Calculated properties

formula & symmetry & case & measured & functional & remark & result \\
\hline
CoTiF6 & Fm-3m, no. 225 & neutral point defect V_F, 32-atom cell & - & r2SCAN & not the ground state & average nearest-neighbor outward relaxation at the defect site 0.047 Å; maximum change in position of a host atom 0.219 Å \\
MgCdZnO3 & P3m1 & - & - & rSCAN & - & calculated largest gap near E_F 0.909 eV; calculated HOMO-LUMO energy gap ΔE_HL 0.909 eV \\
TiSnSe2Te2 & Pm, no. 6 & neutral point defect V_Se (next to 2 Sn and 1 Ti), 24-atom cell & - & LDA & - & density of electronic states g(E) within roughly 0.4 eV on either side of the Fermi level 0.496 states/eV per atom \\
InGaAl2O6 & R3, no. 146 & - & - & MACE-MPA-0 (machine-learned potential) & - & cell volume per atom 10 Å^3/atom \\
monoclinic KO3Cl & P21/m, no. 11 & - & formation enthalpy = -397.7 kJ/mol (298.15 K, National Bureau of Standards evaluation of thermochemical measurements) & PBEsol & - & formation energy -0.8 eV per atom \\
delafossite PtCoO2 & - & (11-20) face, 5.6 Å film & - & r²SCAN+rVV10 & - & work function φ 5.0 eV \\
α-PtO2 & P-3m1 & sheet, 2 layers & - & r2SCAN & - & average electron effective mass 1.08 m₀ \\
NiSi & - & (001) film, about 8 Å thick, with Ti for the outermost Ni & - & r²SCAN+SOC & - & density of electronic states g(E) within roughly 0.2 eV on either side of the Fermi level 0.738 states/eV per atom \\
Li2CdZnP2 & R3m & (11-20) surface, 8.4 Å film & - & PBE0@PBE & - & ionisation energy 5.0 eV \\
NbCo3 & P63/mmc & (0001) surface, 6.2 Å film & - & PBE & - & density of electronic states g(E) within roughly 0.2 eV on either side of the Fermi level 1.890 states/eV per atom \\
Zr4S4Te3Se & - & sheet & - & PBEsol & - & mean nearest-neighbour distance 2.636 Å; vertical height h between the lowest and highest atoms 3.283 Å; cell length a 7.464 Å; average distance d_avg from Se to the 3 nearest atoms 2.682 Å; average distance d_avg from Te to the 3 nearest atoms 2.909 Å \\
NiAs-type SnCu & - & (11-20) face, 8.2 Å film & - & r2SCAN & - & density of electronic states g(E) within roughly 0.2 eV on either side of the Fermi level 0.418 states/eV per atom \\